First-principles data

tetragonal Sn2Pd9Hf [P4/mmm] was studied in r2SCAN meta-GGA, where its bulk modulus equals 174 GPa.

Within r2SCAN+rVV10, a (110)-oriented surface of CdSiP2 chalcopyrite (against: GaP) is found to have a depth of the valence band maximum below the vacuum level in semilocal DFT of 5.58 eV and a χ (semilocal DFT) of 4.05 eV.

Within r2SCAN meta-GGA, Ti5Ta2Nb5 [C2/m] is found to have a formation enthalpy of 0.0 eV/atom.

Within r2SCAN meta-GGA, ScCo3 [Pm-3m] is found to have a magnetization M of 0.9 Bohr magnetons per atom.

Within the study of a defect (r2SCAN, along one configuration coordinate), a Ga(Ti) center in tetragonal Ti4Sr3BaO12 [I4mm] is found to have a full width at half maximum of the defect emission at 300 K of 0.58 eV and a defect electron-phonon coupling strength (Huang-Rhys S) of 14.6.

Within HSE06 hybrid DFT, beta-TeO2 [Pbca] is found to have a calculated direct gap Eg^dir of 3.34 eV. In the lab, it shows an optical gap of 3.7 eV (optical absorption).

A (211)-oriented surface of tetragonal RhNiAs [P4/nmm] (spin-restricted) was studied in r2SCAN meta-GGA, where its work function φ equals 4.8 eV.

Within DD-r2SCANH with spin-orbit coupling, BiGa7Nb8O32 [Cm] is found to have a calculated band gap of 4.6 eV.

Within r2SCAN+U, perovskite MnHoO3 is found to have a shear modulus of 80 GPa and a Young's modulus of 209 GPa.

RbNaS [P4/nmm] was studied in HSE06 hybrid DFT, where its calculated band gap equals 3.4 eV.

monoclinic CdSe2O5 [C2/c] was studied in r2SCAN+rVV10, where its mean atomic volume equals 15 Å³/atom. Experiment gives it a volume of 14.89 Å³/atom (298 K, diffraction).

Within r2SCAN meta-GGA, monoclinic AgCsTe2 [C2/m] is found to have a magnetization M of 0.0 Bohr magnetons per atom.

Sr2GaRuO6 [C2/m] was studied in r2SCAN meta-GGA, where its max. atomic moment equals 1.53 μB, its saturation magnetisation μ_0M_s equals 0.00 T and its magnetic energy difference ΔE = E_other − EFM (lowest-energy other order) equals -45 meV per magnetic atom.

A H(i) center in monoclinic Zr4N3 [C2/m] was studied in r2SCAN meta-GGA, where its binding energy for single-H insertion equals 0.56 eV, its excess volume of the cell with one added H atom over the pristine cell equals -0.3 Å³ and its H-induced change in net cell magnetic moment (one atom added) equals 0.00 μB.

orthorhombic CoScSi [Pnma] was studied in r2SCAN meta-GGA, where its max. atomic moment equals 0.59 μB, its saturation magnetisation μ_0M_s equals 0.00 T, its magnitude of the spin polarisation of the Fermi-level density of states equals 0.00 % and its magnetic energy difference ΔE = E_other − EFM (lowest-energy other order) equals -6 meV per magnetic atom.

orthorhombic Ta2YN4 [Cmcm] (compare: mixture) was studied in PBEsol against the same mixture relaxed again, where its E(compound) − E(competing-phase mixture) in PBEsol equals -112 meV/atom.

Within r2SCAN meta-GGA, CaMg6Hf(BO3)6 [R-3] is found to have a mean atomic volume of 11 Å³/atom.

trigonal AuNiSb2 [P-3m1] was studied in r2SCAN meta-GGA, where its calculated density equals 10.18 g cm⁻³, its formation energy with respect to competing phases equals 12 meV/atom, its cohesive energy of the solid equals 3.43 eV/atom and its density of states at the Fermi level equals 0.40 per eV per atom.

Within r2SCAN meta-GGA, the (113) surface of BaAu2In2 [Pnma] is found to have a surface energy of 0.7 J/m².

tetragonal ZnCu2Sr2O2S2 [I4/mmm] was studied in HSE06 hybrid DFT, where its formation enthalpy equals -1.6 eV/atom.

triclinic Mo2ScO6 [P-1] was studied in r2SCAN+U+rVV10, where its calculated density equals 5.32 g cm⁻³ and its formation energy with respect to competing phases equals 25 meV/atom.

Within r2SCAN meta-GGA, a (001)-oriented surface of tetragonal Sn4Cu9Sr [I4/mcm] is found to have a work function φ of 3.4 eV.

Within an optimally tuned hybrid (PBE-based, with a spin-orbit correction), Cu2HgSiS4 [Pmn21] is found to have a calculated Eg,dir − Eg,fund (OT hybrid functional) of 0.00 eV.

Interstitial Li in alpha-NbO2 [I41/a] was studied in r2SCAN meta-GGA (remark: may include the filling of a band), where its binding energy for single-Li insertion equals 0.80 eV and its insertion voltage for a single Li atom equals 0.80 V.